We ran GW (G0W0@PBEsol) on GeC in P6₃mc (using the SiC cell parameters) and found that its calculated smallest direct gap is 4.912 eV.

When cubic InAs in F4̄3m is calculated with PBEsol (remark: without LO-TO splitting), the highest Γ-point phonon frequency is 209 1/cm. As measured, InAs (F-43m) has a highest zone-centre phonon of 215 cm⁻¹ (polycrystal, far-infrared reflectivity).

We ran GFN1-xTB (tight binding) on SiSn in P63mc and found that its C44 is 18.21 GPa, its ν_VRH is 0.349, its empirically predicted hardness HV is 3.232 GPa, its vL (polycrystal) is 4.560 km s⁻¹, its shear sound speed (polycrystalline) is 2.198 km s⁻¹ and its elastic Debye temperature θD is 243.7 K.

When Pb₄C₃Ge in P4̄m2 is calculated with LDA, the atomic volume is 19.8 Å³/atom.

When Li₂MgMn₃O₈ in R3̄m ([0001] axis strained by +2.4%, remaining dimensions unchanged) is calculated with r2SCAN, the largest atomic spin magnetic moment is 2.874 μ_B. Experiment gives unstrained Li2MgMn3O8 (cation-ordered cubic spinel, P4332) an ordered moment of 3 μB (powder, for Mn, 1.8 K, SQUID magnetisation isotherm up to 7 T).

We ran PBEsol on MoSiC₂ in P4̄m2 and found that its atomic volume is 11.6 Å³/atom.

When W₂Mo₂S₃Te₅ in Pm (under uniaxial strain of +1.5% in the [100] direction) is calculated with optB88-vdW, the direction-averaged hole mass mh (harmonic mean) is 1.634 m_e, the strain energy is 2.154 meV per atom and the axial stress under uniaxial loading (tensile positive) is 1.883 GPa.

We ran r2SCAN on ScGaGeSiO7 in P1 (-3% biaxial strain in the (001) plane) and found that its longest Ga–X distance (X = first-shell neighbor) is 2.033 Å and its strain component in the direction normal to (001) is 2.648 %.

We ran r2SCAN on MoCrSi₂ in P2₁ (remark: doubtful) and found that its magnetization M is 0.43 μB per atom.

We ran HSE06@PBE on WMo₃Se₂Te₆ in Pm (+1% biaxial (001) strain at constant perpendicular cell length) and found that its calculated smallest direct gap is 1.337 eV.

We ran EAM (force field) on AlNi in R-3m (+1.5% biaxial strain in the (0001) plane) and found that its strain energy is 4.917 meV per atom and its mean in-plane stress (negative in compression) is 4.101 GPa.

When Zr₄CAs₄ in I4/mmm (+4.5% biaxial (001) strain at constant perpendicular cell length) is calculated with PBEsol, the strain energy is 63.09 meV per atom and the mean in-plane stress (negative in compression) is 8.058 GPa.